compound, space group, case, experiment, functional, remark, θ_D^el [K]
InBPAs, Pm, -, -, MACE-MPA-0 (machine-learned potential), -, 266.3
fcc Fe, Fm3̄m, -, "Fe (phase not stated): Debye temperature = 470 K (low-temperature limit, approximate)", GGA-PBE, not the ground state, 600.8
Zn₂HgSeTe₂, I4̄m2, -, -, PBEsol+D3(BJ), -, 175.0
InBP₂, P4̄m2, -, -, GGA-PBEsol, -, 451.4
AlInSb₂, P4̄m2, -, -, GGA-PBE, -, 230.4
NbLi₂AsO₆, R3̄, -, -, GGA-PBE, -, 767.1
m-ZrO₂, -, -, -, DFT-LDA, -, 581.5
In₂Ru, Fddd, -, -, r²SCAN, -, 294.1
Mg₃P₂, P3̄m1, -, -, PBE+D3, -, 454.4
GeSiS₂Se₂, C2, -, -, DFT-LDA, -, 236.8
AgLiCl₂, P4/mmm, -, -, GGA-PBEsol, -, 226.5
TlAgSe₂, I4̄2d, -, -, PET-OMat-S (machine-learned potential), -, 149.7
ZrBaS₃, Pnma, in the unit cell of BaZrSe₃, -, r²SCAN, -, 251.2
Hg₂SSe, R3̄m, -, -, GGA-PBE, -, 159.0
B₂SbAs, P4̄m2, -, -, r²SCAN, -, 566.8
L12 Ni₃Fe, -, -, "Ni3Fe (phase not stated): Debye temperature = 400 K (calorimetric, approximate value, specific heat)", GGA-PBEsol, -, 521.8
GaAl₂P₂As, P3m1, -, -, GGA-PBEsol, -, 436.7
WNbC2, P4/mmm, -, -, GGA-PBEsol, -, 629.3
ZnMg₃O₄, Cmmm, -, -, PET-OMAD-S (machine-learned potential), -, 767.3
rock-salt GaP, -, -, "GaP (cubic, F-43m): Debye temperature = 445 K (300 K)", PET-OMAD-S (machine-learned potential), -, 323.5
Al₂CuNi, P4/mmm, -, -, GGA-PBE, -, 468.1
2H-GaSb, -, -, "GaSb (zincblende, F-43m): Debye temperature = 266 K (300 K)", r²SCAN, -, 261.6
Al₃PN₂, Cmc2₁, -, -, MACE-MPA-0 (machine-learned potential), -, 656.4
loellingite FeAs₂, -, -, "Debye temperature = 510 K (single crystal, calorimetric, specific heat)", DFT-LDA, -, 544.3